[HSE06] tetragonal K2LaNpO6 (#87): volume = 17 A^3/atom
[optB86b-vdW] orthorhombic BaSbO2Cl (#63): volume = 21 A^3/atom; vs measured: volume = 20.63 Å³/atom (diffraction)
[r2SCAN] rhombohedral Mo6Ir (#148): volume = 15 A^3/atom
[PBE] rhombohedral Mg5Be2B13 (#166): volume = 9 A^3/atom
[PBE] CuF3 (R-3c): volume = 12 A^3/atom
[r2SCAN] monoclinic UCN (#12): volume = 13 A^3/atom
[HSE06] cubic Rb2NaAlBr6 (#225): volume = 32 A^3/atom
[PBE] Y3AuI3 (P21/m): volume = 34 A^3/atom